GLLB-SC run on Be4TeSe3 (P-43m) finished: calculated band gap = 3.4 eV
PBE run on zinc-blende SiGe (F-43m), at 6 GPa (remark: without LO-TO splitting) finished: top optical phonon = 425 cm⁻¹ [measured: Si0.5Ge0.5 (diamond-type random alloy, Fd-3m): highest zone-centre phonon 490 cm⁻¹ (film, 300 K, Raman scattering)]